Computed values

[r²SCAN] LiGaGe (P63mc): calculated density = 4.85 g cm⁻³, energy above the convex hull of competing phases = 9 meV atom⁻¹, atomisation energy per atom = 3.08 eV atom⁻¹, DOS at the Fermi level = 0.01 per eV per atom; vs experimental value: density 4.84 g/cm³ (hexagonal, from lattice constants)
[DD-r2SCANH with spin-orbit coupling] CuGa3As2Se2 (P-4m2): calculated band-gap energy = 0.8 eV
[r2SCAN+rVV10] BeGeAs2(114) (I-42d) (remark: may be polar): surface energy σ = 1.2 J/m^2
[r²SCAN] alpha-ThSi2-type lanthanum digermanide(105): surface energy σ = 0.6 J/m^2
[Boltzmann equation in PET-OMat, on a structure that the potential relaxed and DFT didn't] MgMn3Cr8O16 (P-4m2), temperature: 300 (remark: without scattering by spins): directionally averaged lattice contribution to the thermal conductivity at 300 K (MLFF + BTE) = 31.09 W m⁻¹ K⁻¹, largest principal value of the lattice thermal conductivity tensor at 300 K (machine learning interatomic potential, phonon BTE) = 31.51 W m⁻¹ K⁻¹, lattice thermal conductivity along the least conductive direction at 300 K (BTE, machine-learned potential) = 30.24 W m⁻¹ K⁻¹, anisotropy factor κ_lat(max)/κ_lat(min) at T = 300 K from the BTE with MLIP force constants = 1.04, MLIP-BTE average κ_lat at 300 K with no isotope scattering = 31.36 W m⁻¹ K⁻¹, κph(300 K) along a from Boltzmann transport with a machine-learned force field = 31.51 W m⁻¹ K⁻¹
[r²SCAN] alumotantite (aluminum tantalate): lattice thermal conductivity along the a axis at 300 K from the Boltzmann transport equation with r2SCAN = 14.12 W m⁻¹ K⁻¹, BTE-calculated b-direction phonon thermal conductivity κph at 300 K in r2SCAN = 6.91 W m⁻¹ K⁻¹, lattice thermal conductivity along the c axis at 300 K (BTE, r2SCAN) = 12.59 W m⁻¹ K⁻¹, phonon mean free path at 50% cumulative lattice thermal conductivity at 300 K (BTE, r2SCAN) = 47.6 nm, isotropic average of the lattice thermal conductivity tensor at 300 K without isotopic disorder (phonon Boltzmann equation, r2SCAN meta-GGA) = 11.26 W m⁻¹ K⁻¹, four-phonon scattering fraction for heat-carrying modes at 300 K from the Boltzmann transport equation with r2SCAN = 4.4 %; vs experimental value: AlTaO4 (C2/m): thermal conductivity 3.9 W/(m K) (polycrystal, 94.5% dense, 298 K, laser flash with DSC heat capacity)
[r²SCAN] MnMoN2 (Pbcm): maximum local magnetic moment = 3.82 μB, μ0M = 0.00 T, lowest energy among non-FM spin configurations, referenced to FM = -305 meV per magnetic atom
[r2SCAN+rVV10] orthorhombic magnesium silicon nitride: atomic volume = 11 Å³ per atom
[r2SCAN+rVV10] 1T-ZrS2 (P-3m1): calculated density = 3.76 g cm⁻³, energy above the convex hull of competing phases = -55 meV atom⁻¹, atomisation energy per atom = 5.84 eV atom⁻¹; vs experimental value: density 3.82 g/cm³ (hexagonal, theoretical density), cohesive energy 5.98 eV per atom (heats of formation)
[r²SCAN] BaCdO2 (Pnma): static dielectric constant = 17
[r²SCAN] AcCuOS (P4/nmm): net magnetic moment μ = 0.0 μB per atom
[r²SCAN] LiCu6 (R-3): incompressibility = 127 GPa
[Eliashberg theory (on r2SCAN's linear response, with PBEsol's spin-orbit correction)] Ac4AsTe3 (Cmmm): linear specific heat coefficient γel (r2SCAN, incl. any SOC correction) = 12.30 mJ/(mol K²), anisotropic Migdal–Eliashberg critical temperature Tc (r²SCAN, SOC-corrected where applicable) = 0.0 K, electron-phonon coupling constant λ = 0.35, r2SCAN superconducting transition temperature from isotropic Eliashberg theory including any spin-orbit correction = 0.0 K, λep⟨(ħω)²⟩ in r²SCAN, including any correction for spin–orbit coupling = 37 meV², logarithmic average phonon frequency ω_log in r2SCAN, including any spin-orbit correction = 8.8 meV
[PBEsol, on the structure from r2SCANh, of the electrons alone, at long wavelengths] anti-K2NiF4-type Ca4As2O: PBEsol refractive index = 2.857, birefringence at the GGA-PBEsol level = 0.143
[r²SCAN] spinel cobalt chromite(100): surface energy σ = 1.8 J/m^2
[r2SCAN, with independent particles] Hf3ZrN4 (P63/mmc): thin-film extinction coefficient (k) at λ = 248 nm = 0.88, film RI at 248 nm = 2.46